According to r2SCAN, AgInS4Zr [Imma] has a bulk modulus B_0 of 72 GPa.

According to r2SCAN, Sc2Al [I4/mmm] has a resistivity–mean free path product along the worst axis of 16.3 ×10⁻¹⁶ Ω m².

At the r2SCAN level, B2Ru5ScTa2 [Cmmm] shows an optical dielectric constant (real part, 633 nm) of 23 and an imaginary part of the dielectric function at 633 nm of 27.

According to r2SCAN+rVV10 shifted to the HSE06 gap, Br6CsYZn [P312] has an absorption threshold for vertical transitions at α = 1 μm⁻¹ of 4.75 eV, a calculated absorption edge offset above E_g of 0.06 eV, an absorption threshold for vertical transitions at α = 10 μm⁻¹ of 5.09 eV, an α at 589 nm (direct transitions only) of 0.00 per μm and a limiting efficiency of a 0.5-micrometre-thick solar cell based on the direct absorption spectrum of 0.0 %.

According to r2SCAN, SiY2 [Cmcm] has a PDOS(E_F) of yttrium 4d orbitals per eV per atom of Y of 0.34 and a PDOS(E_F) of silicon 3p orbitals per eV per atom of Si of 0.052.

According to r2SCAN, InNi2Sr [Pmma] has a principal component of the electric field gradient at the strontium site of 1.78 ×10²¹ V/m², an asymmetry parameter of the electric field gradient at Sr of 0.72, a Sr NQCC (absolute value) of 13.1 MHz, a frequency of the uppermost Sr NQR line of 2.09 MHz, a principal component of the electric field gradient at the indium site of -8.59 ×10²¹ V/m² and an asymmetry parameter of the electric field gradient at In of 0.90.

According to r2SCAN, Mn3Pd4Sn [I4/mmm] has an intraband plasma frequency of 3.45 eV, an rms band velocity at the Fermi level of 4.78 ×10⁵ m/s, a ρλ of 21.6 ×10⁻¹⁶ Ω m², a minimum unscreened plasma frequency of 3.03 eV, a plasma frequency along the direction where it is highest of 3.65 eV and a ρλ product along the best axis of 19.5 ×10⁻¹⁶ Ω m².

When C9H7FO4 (P-1) is measured, the volume is 10.56 Å³/atom (296 K, diffraction). According to r2SCAN+rVV10, C9H7FO4 [P-1] has a volume per atom of 9.4 Å^3/atom.

At the r2SCAN+rVV10 level, Ag2BiInS4 [Pmn21] shows an electron effective mass m_n* (density of states) of 0.75 m0, an effective density of states for electrons at T = 300 K of 1.6e+19 cm^-3, a splitting between the lowest and second-lowest conduction bands of 0.00 eV, an effective mass of holes of 0.98 m0, a m*_DOS,h of 1.0 m0 and a N_v at 300 K of 2.6e+19 cm^-3.

At the r2SCAN level, Ag2BaGa4Pd [R-3m] shows a volume per atom of 20.7 Å^3/atom.

According to r2SCAN, Nb2Se4Zn [C2/m] has a mean imaginary dielectric constant ε₂ due to interband transitions at wavelengths of 800 to 2500 nm of 8.0.

According to r2SCAN+U+rVV10, Fe2SnCl8 [C2/m] has a principal component of the electric field gradient at the iron site of -4.76 ×10²¹ V/m², an asymmetry parameter of the electric field gradient at Fe of 0.25, a principal component of the electric field gradient at the tin site of -3.90 ×10²¹ V/m² and an asymmetry parameter of the electric field gradient at Sn of 0.93.